Benchmark for Gd12Ni6In (Im-3)

### Lattice constant a
| source | value | notes |
|---|---|---|
| PBE+U | 9.852 Å | calculated |
| lab | 9.743 Å | - |